RbScC2S6 (R-3) | MACE-MPA-0 (machine-learned potential) (remark: doubtful: it relaxed to a cell whose proportions differ from the given one's by over 8%) | formation energy -0.44 eV/atom
HfPdNiGa (F-43m) | DFT-LDA | volume 14.4 Å³/atom
VRh (Cmmm) | WC | density of states within about 0.2 eV of the Fermi level 0.845 states/eV per atom | mean Fermi velocity 2.694 10⁵ m/s
Sr3Al2MoO9 (P-3m1) | rMS-RPBEl | formation energy -2.64 eV/atom
MgHfRuRh (F-43m) | hybrid DFT (HSE06) | bulk modulus 172 GPa
BaAu2GeTe4 (I222) | DFT-LDA (remark: doubtful: it relaxed to a cell whose proportions differ from the given one's by over 8%) | volume 30.2 Å³/atom
rutile-type iridium oxide | PET-OMAD-S (machine-learned potential) | lowest optical phonon at the zone centre (negative if imaginary) 168.6 cm⁻¹
ordered AlP0.6As0.4 (Imm2), at 1 gigapascals | DFT-LDA | calculated smallest direct gap 1.382 eV
PbHg3TeSe3 (Cm), at the lattice parameters of CdHg3TeSe3 | evGW0@r2SCAN | calculated band gap 1.49 eV
ScYN2 (P4/nmm) | DFT (PBEsol) | shear modulus (Hill average) 138.5 GPa | Young's modulus (Hill average) 331.9 GPa | elastic constant C11 367.8 GPa | elastic constant C12 91.73 GPa | elastic constant C13 89.33 GPa | elastic constant C33 371.6 GPa
pyrite-type RuS2 (Pa-3), at 6 GPa | DFT (PBEsol) | calculated smallest direct gap 0.770 eV [lab value: RuS2 (Pa-3) at ambient pressure: smallest direct gap = 1.85 eV]
EuAgSeF (P4/nmm), +2% [110] uniaxial strain | SOGGA | volume 18.6 Å³/atom [lab value: unstrained EuAgSeF (P4/nmm): volume = 19.89 Å³/atom (293 K, diffraction)]
Hf3NbCN3 (Pm-3m) | SevenNet-l3i5 (machine-learned potential) | longitudinal speed of sound in a polycrystal 6.023 km/s | transverse speed of sound in a polycrystal 3.233 km/s | elastic Debye temperature 473.7 K
Nb3Mo4Cu (I4/mmm) | DFT (PBEsol) | formation energy 0.13 eV/atom
Ag2W3Mo3O16 (C2) | DFT (PBEsol) | formation energy -1.75 eV/atom
Ba2NaO3 (Immm) | hybrid DFT (HSE06) | volume 18.5 Å³/atom